[PBE] Ti₃CN₂(001) surface (Immm, no. 71), 18.2 Å film: computed band gap = 0.0 eV
[LAK] monoclinic hafnium dioxide(001) surface, 5.2 Å film: computed band gap = 4.8 eV; vs experiment: bulk HfO2 (monoclinic, P21/c): band gap = 5.8 eV
[HSEsol] Cd2HgSeTe2 (P3m1), (11-20) surface, 9.0 Å film: computed band gap = 1.8 eV
[revPBE] Pb, (0001) film, about 12 Å thick, with Na for the outermost Pb: computed band gap = 0.0 eV
[WC] AlCu, (100) thin film, about 11 Å thick, with Sn for the outermost Al: computed band gap = 0.0 eV
[r2SCAN+rVV10] BN (boron nitride) (P6̄m2, no. 187), 2D sheet, 3 layers: computed band gap = 5.0 eV; vs experiment: BN (P-6m2): optical gap = 6.15 eV (nanostructure, 1 layer, 4 K, deep-UV reflectance contrast)
[HSE06@PBE] As₂S₃ (diarsenic trisulfide) (P1̄, no. 2), 2D sheet, 2 layers: computed band gap = 2.8 eV; vs experiment: bulk As2S3 (monoclinic alpha (orpiment), P21/c): band gap = 2.7 eV (optical absorption)
[rev-vdW-DF2] GeBiSbTe₄ (Cm, no. 8), 2D sheet, 2 layers: computed band gap = 0.0 eV; vs experiment: bulk GeBiSbTe4 (trigonal, R-3m): band gap = 0.2 eV
[r2SCAN+rVV10] monoclinic indium orthotantalate: computed band gap = 4.3 eV
[HSE06] B1 magnesium selenide(110) surface, 9.7 Å film: computed band gap = 1.6 eV; vs experiment: bulk MgSe (zincblende, F-43m): band gap = 4.0 eV
[HSE06@PBE] HgZnSSe(112̄0) surface (R3m, no. 160), 4.1 Å film: computed band gap = 2.7 eV
[PBEsol] L10 CoNi(110) surface, 8.6 Å film: computed band gap = 0.0 eV
[PBEsol] MoSiC₂ (P4̄m2, no. 115): computed band gap = 0.0 eV
[r2SCAN] Ge2Si3 (C2/m), (001) surface, 16.0 Å film, hydrogen-capped: computed band gap = 1.2 eV
[HSE06@PBE] CdHgZnTe3 (Imm2), (010) surface, 6.7 Å film: computed band gap = 1.9 eV
[HSE06] Sn₄Se₃S₅ (Cm, no. 8): computed band gap = 1.6 eV; vs experiment: SnS1.25Se0.75 (alloy, P-3m1): optical gap = 1.71 eV (300 K, piezoreflectance)
[HSE06] KLiTaNbO₆ (F4̄3m, no. 216): computed band gap = 3.3 eV
[LDA] cubic tripotassium bismuthide (Fm3̄m, no. 225): computed band gap = 0.5 eV
[PBE] BaAg2SnSe4 (I222), (010) surface, 7.7 Å film: computed band gap = 1.5 eV; vs experiment: bulk BaAg2SnSe4 (I222): band gap = 1.42 eV (298 K, diffuse reflectance)
[PBEsol] ZrSiS (zirconium silicon sulfide) (P4/nmm, no. 129), (100) surface plane, 10.5 Å film: computed band gap = 0.0 eV; vs experiment: bulk ZrSiS (tetragonal layered, P4/nmm): band gap = 0 eV (metallic, no gap)
[HSE06@PBE] orthorhombic barium dichloride (Pnma, no. 62): computed band gap = 6.4 eV
[r2SCAN] B1 calcium monotelluride: computed band gap = 1.9 eV; vs experiment: optical gap = 4.1 eV
[HSE06] B1 calcium sulphide(001) surface, 11.3 Å film: computed band gap = 3.5 eV; vs experiment: bulk CaS (Fm-3m): band gap = 4.4 eV (indirect)
[HSE06@PBE] matlockite PbFCl(100) surface (P4/nmm, no. 129), 6.0 Å film: computed band gap = 4.2 eV; vs experiment: bulk PbFCl (P4/nmm): band gap = 5.2 eV (single crystal, reflection spectroscopy)